1. rhombohedral La6IrO12 (space group R-3), biaxial ε∥ = +3%, (0001) plane: DFT (LDA) net spin moment 0.16 μB/atom
2. triclinic C20H16Br4FeS8Se8 (space group P-1): optB88-vdW net spin moment 0.08 μB/atom
3. tetragonal barium manganese arsenide (space group I4/mmm): SCAN net spin moment 0.00 μB/atom
4. orthorhombic CoTaMo4 (space group Cmmm): DFT (r2SCAN) net spin moment 0.40 μB/atom
5. monoclinic Mn2Pt2Ni7 (space group C2/m): DFT (r2SCAN) net spin moment 1.19 μB/atom
6. tetragonal Gd4BiSbS4 (space group P4/mmm): DFT-PBEsol net spin moment 2.77 μB/atom
7. triclinic C5H10N2NiO8 (space group P-1), P = 4 GPa: BEEF-vdW net spin moment 0.08 μB/atom
8. L12 USn3: DFT (r2SCAN) (remark: not the ground state; doubtful) net spin moment 0.62 μB/atom
9. tetragonal LaRuMnSi2 (space group I-4m2): PBEsol+SOC net spin moment 0.50 μB/atom
10. cubic NbCoNiAl (space group F-43m), biaxial ε∥ = -0.5%, (001) plane: DFT-PBEsol net spin moment 0.18 μB/atom
11. trigonal vanadium(IV) selenide (space group P-3m1), AFM, alternating (10-11) planes: rev-vdW-DF2 (remark: doubtful) net spin moment 0.00 μB/atom
12. tetragonal TiNiFe2Ir2Al2 (space group P-4m2): rSCAN (remark: not the ground state) net spin moment 0.66 μB/atom
13. tetragonal VNi2Si2 (space group I4/mmm): DFT (LDA) net spin moment 0.00 μB/atom
14. KVF2Cl2 (space group P4/mmm): DFT-PBEsol net spin moment 0.33 μB/atom
15. tetragonal CrRuFe2 (space group P4/mmm), uniaxial ε_[110] = +2.4%, ε⊥ = 0: DFT-PBEsol (remark: doubtful) net spin moment 0.42 μB/atom
16. orthorhombic Fe3CoPtNi7 (space group Pmm2): MS-B86bl net spin moment 1.36 μB/atom
17. triclinic Li4MnVP3O12 (space group P1): PBEsol+U net spin moment 0.33 μB/atom
18. tetragonal Rb2CrCl2Br2 (space group I4/mmm), AFM, alternating (001) planes: DFT (r2SCAN) net spin moment 0.00 μB/atom
19. cubic Fe3Ge (space group Fm-3m), biaxial ε∥ = +1%, (110) plane: DFT-PBEsol net spin moment 1.30 μB/atom [experiment: unstrained Fe3Ge (Fm-3m): saturation moment per atom = 1.323 μB (saturation magnetisation)]
20. monoclinic Co2Ag2Ir3 (space group Cm), biaxial ε∥ = +0.8%, (001) plane: hybrid DFT (HSE06) (remark: doubtful: it relaxed to a cell whose proportions differ from the given one's by over 8%) net spin moment 0.88 μB/atom
21. YCo2Mg3 (space group P6/mmm): r2SCAN+SOC net spin moment 0.52 μB/atom
22. D019 Fe3Ga, 120° magnetically ordered state: DFT-PBEsol net spin moment 0.00 μB/atom
23. LiCrTe2 (space group P-3m1), spins up-up-down: r2SCAN+SOC net spin moment 0.25 μB/atom
24. MnTe5 (space group Cmmm): hybrid DFT (HSE06) (remark: not the ground state) net spin moment 0.70 μB/atom